Calculated properties

K$_{3}$InP$_{2}$ (#72)
functional: r²SCAN+rVV10
energy of formation: -0.53 eV per atom

KBr$_{2}$Cl (#11)
functional: DFT-r2SCAN
net moment: 0.00 μB per atom

delafossite CuFeO2 (R-3m)
functional: r²SCAN+U
energy of formation: -1.26 eV per atom
experiment: formation enthalpy -127.3 kcal/mol (single crystal, 298 K)

Tl3In2F7 (P1)
functional: optB86b-vdW
volume: 19.8 Å³ per atom

AuSiP (R3m)
functional: DFT-HSE06
calculated least direct gap: 1.59 eV

LuGaF$_{6}$ (#148)
functional: DFT-r2SCAN
bulk modulus: 14 GPa
shear modulus: 27 GPa
Young's modulus: 49 GPa

LiCaP (#62)
functional: a calculation of effective masses (r²SCAN on HSE06+D3's structure, without spin-orbit coupling)
mean hole mass: 0.43 mₑ
density-of-states mass of the electrons: 0.80 mₑ
electron mass in the lightest direction: 0.24 mₑ
electron mass in the heaviest direction: 1.73 mₑ
electrons' distance to the next band at their edge: 0.52 eV
density-of-states mass of the holes: 0.49 mₑ

LiMgPtSb (#216)
functional: isotropic Eliashberg theory in PBEsol
superconducting temperature by isotropic Eliashberg theory: 0.0 K

Ba$_{2}$AcN$_{2}$Cl (#164)
functional: DFT-r2SCAN
electronic permittivity: 5.76

Ga$_{2}$TaN$_{2}$ (#194)
functional: r²SCAN+rVV10, for the best-conducting or the mean polarisation
energy of the lowest plasmon for the best-conducting or the mean polarisation: 14.49 eV

NbNi$_{6}$Sb (#187)
functional: DFT-r2SCAN
energy of formation: -0.12 eV per atom

Li2RhH3 (Immm)
functional: r²SCAN with the coupling to phonons
Sommerfeld coefficient γ in r2SCAN: 2.53 mJ/(mol K²)

Hf$_{6}$NiSb$_{2}$ (#189)
functional: DFT (LDA)
calculated band gap: 0.00 eV

Cu2In (Fd-3m)
functional: DFT-r2SCAN
logarithmic mean energy of the phonons that couple in r2SCAN: 11.7 meV
product of λ and the phonons' mean square energy in r2SCAN: 51 meV²

Sr$_{2}$BiTaO$_{6}$ (#14)
functional: DD-r²SCANH with spin-orbit coupling
excess of the least direct gap over the band gap by DD-r2SCANH: 0.10 eV

KGe$_{5}$As$_{5}$P$_{2}$ (#26)
functional: r²SCAN+rVV10
volume: 27.8 Å³ per atom

Mg$_{3}$In (#139)
functional: DFT-r2SCAN
density: 3.51 g/cm³
energy above competing phases: -5 meV/atom
cohesive energy: 1.99 eV/atom
states at Fermi level: 0.32 per eV per atom

Lu5PtTe4 (C2/m), anion: Te
functional: r²SCAN+rVV10
energy of hydrolysis to H2Te: -0.60 eV per H₂O

Ni$_{3}$Al$_{7}$ (#229)
functional: DFT-r2SCAN
net moment: 0.00 μB per atom

Nb$_{2}$MoO$_{3}$ (#123)
functional: DFT-r2SCAN
density: 7.45 g/cm³
energy above competing phases: 190 meV/atom
cohesive energy: 6.47 eV/atom
states at Fermi level: 0.33 per eV per atom

La2ZnO2Te2 (P-4m2)
functional: G₀W₀@r²SCAN
least direct gap by G0W0 from r2SCAN: 3.53 eV
excess of the least direct gap over the band gap by G0W0 from r2SCAN: 0.59 eV

Ni$_{3}$CoO$_{4}$ (#65)
functional: r²SCAN+U
energy of formation: -1.23 eV per atom

NaPtAs (#198)
functional: DFT-r2SCAN
energy of formation: -0.55 eV per atom

Ni$_{4}$PdGaAs (#123)
functional: PBEsol with the coupling to phonons
Sommerfeld coefficient γ: 2.57 mJ/(mol K²)

Th$_{2}$CN (#141)
functional: DFT-r2SCAN
volume: 18.4 Å³ per atom

CsSc(CO3)2 (R-3m)
functional: DFT-HSE06
calculated band gap: 5.07 eV

LaOBr$_{3}$ (#36)
functional: r²SCAN+rVV10 with independent particles and HSE06's gap
electronic permittivity by independent particles: 4.16
spread of the onset of absorption between polarisations: 1.57 eV
limiting solar efficiency of a film 500 nm thick: 1.7 %
absorption coefficient at 589 nm: 0.00 per μm

cubic perovskite RbHgF$_{3}$
functional: DFT-r2SCAN
volume: 18.7 Å³ per atom
experiment: volume 17.86 Å³/atom (diffraction)

Sb$_{2}$Te$_{3}$ (#160)
functional: HSE06 with spin-orbit coupling
Rashba coefficient of the valence edge in HSE06: 1.68 eV Å
overall share of the conduction edge's spins on one axis in HSE06: 50 %
excess of the least direct gap over the band gap with spin-orbit coupling in HSE06: 0.00 eV
overall share of the valence edge's spins on one axis in HSE06: 50 %
valley splitting of the valence edge in HSE06: 0.000 meV

CsCu$_{2}$I$_{3}$ (#63)
functional: DFT-r2SCAN
energy of formation: -0.74 eV per atom

La$_{2}$YGa (#123)
functional: r²SCAN+rVV10
energy of formation: -0.29 eV per atom

TaO2Br (Cmcm)
functional: r²SCAN+rVV10
calculated least direct gap: 2.07 eV